At the LAK level, Li8MnO6 [R-3] (at 2.5 GPa) (remark: doubtful) shows a hole mass (harmonic mean over directions) of 1.529 m_e.
At the PBE+D3(BJ) level, InAlO3 [R3c] (+1.5% biaxial strain in the (0001) plane) shows an electron effective mass of 0.26 electron masses.
At the GGA-PBEsol level, TiSiO4 [P2] (+3% biaxial strain in the (100) plane) shows a longest distance from O to its first shell of neighbours of 1.816 Å and a strain normal to the (100) plane of -0.491 %.
According to GGA-PBEsol, GaAlO3 [Cm] (+3% uniaxial strain along [001], other dimensions held) has a mean distance to the nearest neighbour of 1.844 Å, a shortest distance from Ga to its first shell of neighbours of 1.830 Å and a longest distance from Ga to its first shell of neighbours of 2.070 Å.
According to vdW-DF-cx, ordered ZnS0.6Se0.2Te0.2 [C222] has a hole mass (harmonic mean over directions) of 0.373 m_e and an energy relative to the Imm2 order of -1.674 meV/atom.
According to r²SCAN, Ni3Ag3Sn2 [Pm] (remark: doubtful: it includes the strain energy of another functional's geometry) has a formation energy of 0.09 eV per atom.
According to GGA-PBEsol, Au7Ag [Pmmm] (-0.75% uniaxial strain along [001]) has a lattice constant a of 2.903 Å, a lattice constant b of 5.808 Å, a lattice constant c of 8.033 Å, a density of 18.23 g/cm³, a mean distance to the nearest neighbour of 2.868 Å and a shortest distance from Ag to its first shell of neighbours of 2.864 Å.
According to PBE+U, V2InO4 [I41/amd] has a largest spin moment on one atom of 2.260 μB.
According to GGA-PBE, alpha-Ti [P63/mmc] (at 8 GPa) has a volume of 16.3 Å³ per atom. Experiment gives Ti (P63/mmc) at ambient pressure a volume of 17.66 Å³/atom (diffraction).
According to MACE-MPA-0+D3(BJ) (machine-learned potential), SnZnS2 [Cm] (remark: doubtful: it relaxed to a cell whose proportions differ from the given one's by over 8%) has a volume of 21.8 Å³ per atom.
According to GGA-PBEsol, ZnSnO3 [R32] (at 2.5 GPa) has a lowest optical phonon at the zone centre (negative if imaginary) of 104.5 cm⁻¹.
According to GGA-PBE, PdCu2AuSn2 [I4mm] has a formation energy of -0.18 eV per atom.